## perovskite RbMnF3 in Pm-3m, +2% biaxial strain in the (001) plane
TPSS results
calculated band gap: 3.1 eV

## B4N3P in P-6m2
WC results
remark: doubtful: the gap is so narrow that the bands may be inverted
hole mass (harmonic mean over directions): 0.062 m_e

## Bi2Co2LaO7 in Cmc2_1
PBE+U results
net moment: 0.4 μB per atom

## MoGeSi in P4/mmm
MS2 results
density of states within about 0.2 eV of the Fermi level: 0.110 states/eV per atom

## ScB2N3 in C2/m
r2SCAN+rVV10 results
mean distance from the Sc site to its 3 nearest neighbours: 2.033 Å

## tetragonal LaC2
GGA-PBE results
lattice constant a: 3.950 Å
lattice constant c: 6.571 Å
density: 5.279 g/cm³
mean distance to the nearest neighbour: 1.743 Å
shortest distance from C to its first shell of neighbours: 1.296 Å
longest distance from C to its first shell of neighbours: 1.296 Å
measured: a = 3.93, c = 6.56 Å (C11), density = 5.29 g/cm³ (tetragonal, 298 K)

## Pb2SiC in Pmm2, -3.6% uniaxial strain along [001], other dimensions held
rev-vdW-DF2 results
density of states within about 0.2 eV of the Fermi level: 0.345 states/eV per atom
mean Fermi velocity: 9.068 10⁵ m/s
uniaxial stress, positive in tension: -2.429 GPa

## InGaAlAs3 in Imm2
MACE-MPA-0 (machine-learned potential) results
energy of formation: -0.3 eV per atom

## V3Zr3C in Fd-3m
GGA-PBE results
volume: 16 Å³ per atom

## Zn2CdMg2Te5 in Imm2
GGA-PBEsol results
lowest optical phonon at the zone centre (negative if imaginary): 31.65 cm⁻¹
mean electronic relative permittivity: 7.528
long-wavelength refractive index (mean over directions): 2.744

## Ge4TeSe3 in R3m, at 8 GPa
GGA-PBE results
lowest optical phonon at the zone centre (negative if imaginary): 35.47 cm⁻¹

## Nb2TaSrC6 in Cm, -2.4% biaxial strain in the (010) plane
GGA-PBE results
longest distance from Sr to its first shell of neighbours: 2.774 Å
strain normal to the (010) plane: 2.490 %

## Heusler InAg2Li, +2% uniaxial strain along [111]
CHGNet 0.3.0 (machine-learned potential) results
volume: 18 Å³ per atom
measured: unstrained InAg2Li (Fm-3m): volume = 17.72 Å³/atom (diffraction)

## hcp Y
GGA-PBE results
density of states within about 0.2 eV of the Fermi level: 1.988 states/eV per atom
mean Fermi velocity: 2.693 10⁵ m/s

## V5Nb3Li4O16 in Cm
PBE+U results
energy of formation: -2.6 eV per atom

## Nb4AsP3 in Cc, Cc order with 50% unlike pairs
PET-MAD-S 1.6 (machine-learned potential) results
volume: 16 Å³ per atom

## MgNi4Ge in P-6m2, at 10 GPa
GGA-PBEsol results
volume: 11 Å³ per atom

## Bi4Si3O12 in I-43d, -1.6% uniaxial strain along [001]
GGA-PBEsol results
volume: 14 Å³ per atom
measured: unstrained Bi4Si3O12 (I-43d): volume = 14.38 Å³/atom (diffraction)

## Sc2Ge2S5, free-standing 2D crystal
DFT-LDA results
calculated smallest direct gap: 0.903 eV

## BAlN2 in P3m1
GW (G0W0 from PBE) results
calculated band gap: 5.4 eV

## Ga2CS in P3m1, +1.2% biaxial strain in the (10-10) plane
DFT-LDA results
energy relative to the unstrained cell: 2.803 meV/atom
mean in-plane stress, positive in tension: 2.413 GPa

## 2H-WSe2 in P63/mmc, -2.4% biaxial strain in the (0001) plane
PET-OMat-S+D3(BJ) (machine-learned potential) results
remark: without LO-TO splitting
top optical phonon: 310 cm⁻¹
measured: unstrained WSe2 (P63/mmc): highest zone-centre phonon = 310 cm⁻¹ (resonant Raman scattering)

## Fe5Co2Pt2Pd in P4/mmm
PET-OMat-S (machine-learned potential) results
bulk modulus: 180 GPa

## Na4Au2CS in Amm2
PET-OMAD-S (machine-learned potential) results
energy of formation: -0.1 eV per atom